Crystal; Space group; Case; Method; Remark; Result; experiment
BaMgSnAs2; Cmc21; (100) facet, 9.1 Å film; GGA-PBEsol; -; "mean NN distance 2.732 Å; film thickness measured between the outermost atomic centers 6.941 Å; min. internuclear distance 2.557 Å"; -
CsCo2S2; I4/mmm; (101) facet, 10.7 Å film; r²SCAN; -; "mean NN distance 2.493 Å; film thickness measured between the outermost atomic centers 10.09 Å; min. internuclear distance 2.188 Å"; -
GeSi3; Pm; neutral Si vacancy (site 11 of 12), 32-atom cell; HSE06; -; theoretical HOMO-LUMO energy gap ΔE_HL 0.000 eV; -
Mg4IrCu2; -; (0001) thin film, about 14 Å thick (on the ordered crystal's own axes), with In for the outermost Mg; GGA-PBEsol; -; D(E) averaged from about 0.2 eV below to about 0.2 eV above E_F 0.452 states/eV per atom; -
Ti12Al6C5N; P-31m; -; GGA-PBEsol; -; formation energy -0.86 eV atom⁻¹; -
SrCuAs; -; (11-20) film, about 8 Å thick (on the ordered crystal's own axes), with P for the outermost As; HSE06; -; theoretical bandgap energy 0.95 eV; -
La2InGe; Amm2; (010) facet, 4.6 Å film; HSE06; -; work function 2.99 eV; -
YInSeS2; Cm; -; B1WC; doubtful: it includes the strain energy of another functional's geometry; enthalpy of mixing ΔH_mix from the P3m1 end members YInSe3 and YInS3 30.73 meV per atom; -
MgAs2; -; (001) thin film, about 8 Å thick, with Sb for the outermost As; HISS; -; valence band maximum below the vacuum level 4.94 eV; -
Au8In; C2/m; (100) facet, 17.2 Å film; LDA; -; D(E) averaged from about 0.2 eV below to about 0.2 eV above E_F 0.294 states/eV per atom; -
ordered In0.75Ga0.25As; Amm2; -; HISS+SOC; -; theoretical bandgap energy 0.89 eV; In0.75Ga0.25As (alloy, F-43m): band gap = 0.57 eV (12 K, band-to-band photoluminescence peak)
Mo4AlS8; I-4m2; (001) facet, 4.8 Å film; HISS; doubtful: this k-mesh is coarse for a metal; EA 4.52 eV; -
In2Al4N5As; P3m1; point defect Zn_In (site 1 of 2), 1 in 6; HSE06; -; theoretical HOMO-LUMO energy gap ΔE_HL 0.000 eV; -
Ti4CO; I41md; -; GGA-PBEsol; -; cell volume per atom 12.3 A^3/atom; -
ordered Ge0.5Si2.5C; P3m1; (11-20) facet, 5.0 Å film; WC; -; work function 5.02 eV; -
Ag2VPO6; C2/m; -; GGA-PBEsol; -; "cell length a 12.57 Å; unit-cell parameter b 6.242 Å; cell length c 6.235 Å"; a = 12.431, b = 6.298, c = 6.3 Å (single crystal, single-crystal X-ray diffraction, on the paper's own axes)